Net moment: calculated and measured

EuFe2P2 (I4/mmm)
- calculated, PBEsol+U+SOC: 1.392 μB/atom
- calculated, r²SCAN: 0 μB/atom
- calculated, GGA-PBEsol: 1.357 μB/atom
- calculated, GGA-PBE: 1.356 μB/atom
- calculated, HSE06: 1.304 μB/atom
- calculated, HSEsol: 1.365 μB/atom
- expt.: 1.34 μB/atom (roughly, at 2 K, by magnetisation, on a polycrystal)

cubic Laves phase GdFe2
- calculated, PBE+D3: 1.337 μB/atom
- calculated, vdW-DF2: 1.173 μB/atom
- calculated, GGA-PBE: 1.207 μB/atom
- calculated, LDA: 1.443 μB/atom
- calculated, GGA-PBEsol: 1.367 μB/atom
- calculated, PBE0: 1.063 μB/atom
- calculated, B3LYP: 1.063 μB/atom
- calculated, rVV10: 1.333 μB/atom
- expt.: 1.12 μB (saturation moment per atom, C15)
- expt.: 1.31 μB/atom (at 5 K, by SQUID magnetometry, on a polycrystal)

full-Heusler Ni2MnSn
- calculated, GGA-PBEsol: 0.988 μB/atom
- calculated, OFR2: 1.042 μB/atom
- calculated, r²SCAN: 1.107 μB/atom
- calculated, PBE0: 1.15 μB/atom
- calculated, GGA-PBE: 1.021 μB/atom
- calculated, HSE06: 1.185 μB/atom
- calculated, LDA: 0.942 μB/atom
- calculated, RPBE: 1.03 μB/atom
- expt.: 1.002 μB (saturation moment per atom, low-temperature magnetization)
- expt.: 1.02 μB (saturation moment per atom)
- expt.: 1.01 μB (saturation moment per atom, L21)

UAuSb2 (P4/nmm)
- calculated, GGA-PBEsol: 0 μB/atom
- calculated, rVV10: 0 μB/atom
- calculated, r²SCAN+SOC: 0 μB/atom
- calculated, r²SCAN: 0 μB/atom
- calculated, HSE06: 0 μB/atom
- calculated, SOGGA: 0 μB/atom
- calculated, HSEsol: 0 μB/atom
- expt.: 0.2 μB (saturation moment per atom, 1.9 K, spontaneous magnetization)